{"formula": "CrB", "sg": "I41/amd", "case": "on the lattice of WB", "xc": "DFT-PBEsol", "mean distance to the nearest neighbour [Å]": 2.083, "mean distance from the Cr site to its 7 nearest neighbours [Å]": 2.335}
{"formula": "alpha-Ti", "case": "ε_biax = +0.8% in the (0001) plane", "xc": "AM05", "volume [Å³/atom]": 17, "lab value": "unstrained Ti (P63/mmc): volume = 17.64 Å³/atom (diffraction)"}
{"formula": "alpha-Pd3Nb", "xc": "DFT (LDA)", "density of states within about 0.2 eV of the Fermi level [states/eV per atom]": 0.456, "mean Fermi velocity [10⁵ m/s]": 4.667}
{"formula": "cubic Na2S", "case": "P = 4 GPa", "xc": "GLLB-SC", "mean electron mass [m_e]": 0.37}
{"formula": "SnRbAs", "sg": "P6_3mc", "xc": "PET-MAD-S 1.6 (machine-learned potential)", "lowest optical phonon at the zone centre (negative if imaginary) [cm⁻¹]": 37.00, "mean lattice thermal conductivity at 300 K [W/(m K)]": 2.245, "lattice thermal conductivity across the c axis at 300 K [W/(m K)]": 2.542, "lattice thermal conductivity along the c axis at 300 K [W/(m K)]": 1.651, "mean lattice thermal conductivity at 300 K with a single isotope of each element [W/(m K)]": 2.269}
{"formula": "TiZrHf2N4", "sg": "I-4m2", "xc": "DFT-PBEsol", "phonon-limited resistivity at 300 K [μΩ cm]": 19}
{"formula": "face-centered cubic Ag", "case": "P = 6 GPa", "xc": "PET-OMAD-S (machine-learned potential)", "shear modulus (Hill average) [GPa]": 48.14, "Young's modulus (Hill average) [GPa]": 129.3, "elastic constant C11 [GPa]": 177.5, "elastic constant C12 [GPa]": 117.7, "elastic constant C44 [GPa]": 66.26, "Poisson's ratio (Hill average)": 0.343, "lab value": "Ag (Fm-3m) at ambient pressure: shear modulus = 29 GPa (polycrystal, cast block, average over directions, torsion), C11 = 119 GPa (single crystal), Poisson's ratio = 0.354 (from Voigt-averaged single-crystal constants); Ag (fcc, Fm-3m) at ambient pressure: Young's modulus = 82.7 GPa, C12 = 93.4 GPa (298 K), C44 = 44 GPa (single crystal)"}
{"formula": "AlB2N2P", "sg": "P3m1", "case": "+1.5% biaxial strain in the (0001) plane, other dimensions held", "xc": "PBE0", "calculated band gap [eV]": 1.8}
{"formula": "B2NP", "sg": "P3m1", "case": "+2.4% [1-100] uniaxial strain", "xc": "DFT-PBEsol", "volume [Å³/atom]": 9}
{"formula": "Li2NaSb", "sg": "Fm-3m", "xc": "DFT (LDA)", "mean electron mass [m_e]": 0.26}
{"formula": "GaBP2", "sg": "R3m", "xc": "DFT-PBE", "hole mass (harmonic mean over directions) [m_e]": 0.262}
{"formula": "LT-PtTiGe", "xc": "GW (G0W0@PBE)", "calculated smallest direct gap [eV]": 2.248}
{"formula": "cubic InP", "sg": "F-43m", "case": "under uniaxial strain of +1.5% in the [001] direction, other dimensions fixed", "xc": "GW (G0W0@PBE)", "calculated band gap [eV]": 1.2, "lab value": "InP (F-43m): band gap = 1.3 eV (p-type)"}
{"formula": "CuAl", "sg": "Pmmn", "xc": "DFT-r2SCAN", "density of states within about 0.2 eV of the Fermi level [states/eV per atom]": 0.222, "mean Fermi velocity [10⁵ m/s]": 8.660, "Drude plasma energy (mean over directions) [eV]": 6.613, "resistivity times mean free path, ρλ (mean over directions) [10⁻¹⁶ Ω m²]": 12.24}
{"formula": "Ga4SbAs3", "sg": "P-43m", "xc": "DFT-r2SCAN", "volume [Å³/atom]": 24}
{"formula": "rocksalt BaSe", "case": "P = 1.5 GPa", "xc": "GLLB-SC", "hole mass (harmonic mean over directions) [m_e]": 0.526}
{"formula": "Al2PAs", "sg": "P-4m2", "case": "ε_biax = +3% in the (001) plane", "xc": "HSEsol", "calculated band gap [eV]": 1.8}
{"formula": "CuPt-ordered AlInP2", "xc": "HSE06@PBE", "calculated smallest direct gap [eV]": 2.395, "lab value": "Al0.5In0.5P (alloy, F-43m): smallest direct gap = 2.61 eV (film, 6e+17 carriers per cm³, p-type cladding layer in laser structure, photoreflectance)"}
{"formula": "BeHgS2", "sg": "R3m", "xc": "PET-OMAD-S (machine-learned potential)", "bulk modulus [GPa]": 69}
{"formula": "AlGa2BN4", "sg": "P-42m", "xc": "PBEsol on HSE06 bands + SOC", "electron mobility at 300 K (mean over directions) [cm²/(V s)]": 883.3, "electron mobility at 300 K (in the basal plane) [cm²/(V s)]": 859.2, "electron mobility at 300 K (along c) [cm²/(V s)]": 931.5, "electron mobility at 300 K (in the strained plane, on average) [cm²/(V s)]": 859.2, "electron mobility at 300 K (normal to the strained plane) [cm²/(V s)]": 931.5, "hole mobility at 300 K (mean over directions) [cm²/(V s)]": 74.09}
{"formula": "zincblende BP", "xc": "GFN1-xTB (tight binding)", "hole mass (harmonic mean over directions) [m_e]": 0.239}
{"formula": "B2 AuZn", "sg": "Pm-3m", "xc": "DFT-r2SCAN", "volume [Å³/atom]": 16, "lab value": "volume = 15.58 Å³/atom (diffraction)"}
{"formula": "zincblende ZnTe", "xc": "DFT-PBEsol", "shear modulus (Hill average) [GPa]": 24.19, "Young's modulus (Hill average) [GPa]": 62.61, "energy relative to the wurtzite structure [meV/atom]": -5.18, "Poisson's ratio (Hill average)": 0.294, "longitudinal speed of sound in a polycrystal [km/s]": 3.803, "transverse speed of sound in a polycrystal [km/s]": 2.054, "lab value": "shear modulus = 23.5 GPa, Young's modulus = 60 GPa (polycrystal, 298 K), Poisson's ratio = 0.3, longitudinal speed of sound = 3.8 km/s (298 K)"}
{"formula": "TaMo", "sg": "Pm-3m", "xc": "DFT-r2SCAN", "volume [Å³/atom]": 17}
{"formula": "HfMoN2", "sg": "P-6m2", "xc": "DFT-r2SCAN", "elastic Debye temperature [K]": 517.2}
{"formula": "RuW3", "sg": "Pm-3m", "xc": "PET-OMat-S (machine-learned potential)", "volume [Å³/atom]": 16}
{"formula": "fluorite-type In2Au", "case": "P = 2 GPa", "xc": "WC", "volume [Å³/atom]": 23, "lab value": "In2Au (Fm-3m) at ambient pressure: volume = 22.91 Å³/atom (diffraction)"}
{"formula": "InGaN2", "sg": "R-3m", "xc": "WC", "calculated smallest direct gap [eV]": 0.466, "lab value": "In0.5Ga0.5N (alloy, wurtzite, P63mc): band gap = 1.75 eV (film, 295 K, optical absorption)"}
{"formula": "CuAl2-type In2Ag", "case": "ε_biax = +0.5% in the (001) plane", "xc": "DFT-PBEsol", "remark": "doubtful", "energy relative to the unstrained cell [meV/atom]": 0.509}
{"formula": "CsAu3S2", "sg": "P-3m1", "xc": "SCAN", "mean electron mass [m_e]": 0.36}
{"formula": "Ti3ZrN2", "sg": "Amm2", "xc": "DFT-PBEsol", "remark": "without LO-TO splitting", "top optical phonon [cm-1]": 620}
{"formula": "B3N2P", "sg": "I-4m2", "xc": "HSE06@PBE", "calculated band gap [eV]": 2.2}